According to r2SCAN+D3(BJ), Hf3SSe3Te2 (Cm) has a heat of formation of -1.42 eV/atom.
According to SevenNet-l3i5 (machine-learned potential), a neutral native arsenic interstitial ($\mathrm{As_{i}}$) in AsP$_{3}$ (R3, No. 146) (36-site supercell, μ_P at the P-rich limit) has an energy of formation of 1.15 eV.
According to mTASK, a neutral oxygen vacancy ($\mathrm{V_{O}}$) (site 2 of 2) in LuGe$_{2}$TaO$_{8}$ (I$\bar{4}$, No. 82) (24 atoms per supercell) has a calculated widest DOS gap near the Fermi level E$_{F}$ of 3.252 eV and a calculated HOMO-LUMO energy gap ΔE$_{HL}$ of 3.252 eV.
At the hybrid DFT (HSE06) level, AgP2BiS6 (P-1) shows a calculated widest DOS gap near the Fermi level E$_{F}$ of 2.007 eV and a calculated HOMO-LUMO energy gap ΔE$_{HL}$ of 2.007 eV. Experiment gives it a band gap of 1.7 eV (powder, 295 K, diffuse reflectance).
According to DFT (r2SCAN), a neutral Si interstitial in Mn2Al3Si2 (Cm) (35-atom cell) (remark: doubtful: a label or description may not fit the structure that was computed) has a mean density of states in a window of roughly ±0.4 eV centred on E$_{F}$ of 0.257 states/eV per atom, a total magnetization of the cell of 0.000 μB and a max. atomic spin moment m$_{s}$ of 0.000 μB.
At the optB88-vdW level, a two-dimensional (2D) nanosheet of Sn$_{4}$GeSSe$_{9}$ (Cm, No. 8) (layer number N = 1) (remark: doubtful: it includes the strain energy of another functional's geometry) shows a heat of formation of -0.16 eV/atom.
At the DFT (r2SCAN) level, neutral interstitial lithium ($\mathrm{Li_{i}}$) in GeSi$_{3}$ (P31m, No. 157) (72-site supercell, μ_Si at the Si-rich limit) shows an energy of formation of 0.29 eV.
According to hybrid DFT (HSE06), LiAgAl$_{2}$Se$_{4}$ (I$\bar{4}$, No. 82) has a reciprocal of the direction-averaged inverse hole effective mass of 1.369 mₑ.